{"compound": "VBiP2Br2", "space_group": "Pm", "system": "sheet, 1 layer", "method": "HSEsol", "largest spin moment on one atom [μB]": 1.178}
{"compound": "Al2GaIn2As5", "space_group": "Cm", "system": "Pb atom occupying an In lattice site (site 2 of 2), 1 in 6", "method": "GGA-PBEsol", "lattice constant a [Å]": 7.178, "lattice constant b [Å]": 4.137, "lattice constant c [Å]": 17.17, "mean distance from the doped site to its 4 nearest neighbours [Å]": 2.735, "change in volume per atom [%]": 1.589}
{"compound": "PbSnS2", "system": "(110) film, about 12 Å thick ({100} on the underlying cubic axes)", "method": "rev-vdW-DF2", "lattice constant a [Å]": 5.815, "lattice constant b [Å]": 5.821, "mean distance to the nearest neighbour [Å]": 2.682, "height between the outermost atoms [Å]": 9.033}
{"compound": "Y2O3", "space_group": "R-3c", "system": "neutral O vacancy defect, 30-atom cell", "method": "HSE06@PBE", "theoretical widest gap near the Fermi level [eV]": 3.661, "theoretical gap between filled and empty levels [eV]": 2.041, "measured": "undoped Y2O3 (Ia-3): band gap 5.6 eV (approximate)"}
{"compound": "(100)-oriented TiHfN surface", "space_group": "Pmn21", "system": "4.7 Å film", "method": "GGA-PBE", "surface energy [J/m2]": 2.3}
{"compound": "demicheleite-(I) (BiSI)", "space_group": "Pnma", "method": "GGA-PBEsol", "volume [Å³/atom]": 30, "measured": "volume 29.62 Å³/atom (diffraction)"}
{"compound": "(111)-oriented Cu3Au-type Cu3Pd surface", "system": "6.3 Å film", "method": "GGA-PBE", "work function [eV]": 4.9}
{"compound": "NiAl2", "space_group": "C2/m", "system": "(100) surface, 18.9 Å film", "method": "DFT-LDA", "work function [eV]": 4.5}
{"compound": "Mo3W2Nb", "space_group": "Cmm2", "method": "GGA-PBE", "lattice constant a [Å]": 3.187, "lattice constant b [Å]": 4.517, "lattice constant c [Å]": 13.55, "density [g/cm³]": 12.74, "mean distance to the nearest neighbour [Å]": 2.738, "shortest distance between two atoms [Å]": 2.718}
{"compound": "high-temperature tetragonal NbPO5", "method": "HSE", "theoretical widest gap near the Fermi level [eV]": 4.912, "theoretical gap between filled and empty levels [eV]": 4.912}
{"compound": "Sb4As3Br3", "space_group": "P-1", "system": "Cl atom occupying a Br lattice site (next to 6 Sb), 1 in 9", "method": "PBE+D3(BJ)", "lattice constant a [Å]": 4.032, "lattice constant b [Å]": 7.267, "lattice constant c [Å]": 9.674, "mean distance from the doped site to its 6 nearest neighbours [Å]": 3.159, "change in volume per atom [%]": -0.495}
{"compound": "CrMo2WN4", "space_group": "P-3m1", "system": "In atom occupying a Cr lattice site, 1 in 4", "method": "DFT-LDA", "lattice constant a [Å]": 2.819, "lattice constant c [Å]": 11.12, "mean distance from the doped site to its 6 nearest neighbours [Å]": 2.198, "change in volume per atom [%]": 2.916}
{"compound": "(110)-oriented cubic K2SiF6 surface", "system": "8.6 Å film", "method": "GGA-PBEsol", "ionization energy [eV]": 8.3}
{"compound": "(0001)-oriented D019 Ir3W surface", "system": "8.8 Å film", "method": "rev-vdW-DF2", "work function [eV]": 5.6}
{"compound": "AlScO3", "space_group": "R3c", "method": "DFT-LDA", "elastic constant C13 [GPa]": 108.0, "elastic constant C33 [GPa]": 262.8, "elastic constant C44 [GPa]": 110.4, "Poisson's ratio (Hill average)": 0.272, "longitudinal speed of sound in a polycrystal [km/s]": 9.064, "transverse speed of sound in a polycrystal [km/s]": 5.073, "measured": "AlScO3 (Pnma): longitudinal speed of sound 9.25 km/s (polycrystal, bulk density 4.15 g/cm3), transverse speed of sound 4.86 km/s (polycrystal, bulk density 4.15 g/cm3)"}
{"compound": "ScAlN2", "space_group": "P3m1", "system": "(11-20) surface, 8.3 Å film", "method": "revPBE", "remark": "doubtful: it includes the strain energy of another functional's geometry", "surface energy [J/m2]": 1.2}